Simulation summary

1. half-Heusler MnNiSb (F-43m): DFT-PBEsol mean atomic volume 16 Å³/atom; vs measured: volume = 17.16 Å³/atom (diffraction)
2. antimony(III) telluride (Immm): PBE+D3(BJ) calculated band gap 0.0 eV; vs measured: Sb2Te3 (rhombohedral tetradymite-type, R-3m): band gap = 0.26 eV (4.2 K, tunnelling spectroscopy)
3. stishovite (silicon dioxide) (P42/mnm): DFT (r2SCAN) polycrystalline shear modulus in the Voigt-Reuss-Hill approximation 226.5 GPa, modulus of elasticity (Hill average) 546.6 GPa, elastic tensor component C11 452.9 GPa, elastic tensor component C12 202.7 GPa, elastic tensor component C13 195.6 GPa; vs measured: shear modulus = 220 GPa (stishovite, 298 K, Voigt-Reuss-Hill average), Young's modulus = 536.2 GPa (single crystal, Hill average of measured single-crystal constants), C11 = 453 GPa (stishovite (rutile structure), 298 K), C12 = 199 GPa (single crystal, Brillouin scattering), C13 = 203 GPa (stishovite (rutile structure), 298 K)
4. AgAu3Sn4 (Pmma): MACE-MPA-0 (machine-learned potential) polycrystalline shear modulus in the Voigt-Reuss-Hill approximation 13.20 GPa, modulus of elasticity (Hill average) 37.14 GPa, ν (Hill average) 0.406, polycrystalline longitudinal sound velocity 2.869 km s⁻¹, polycrystalline transverse sound velocity 1.139 km s⁻¹, Debye temperature derived from elastic moduli 133.3 K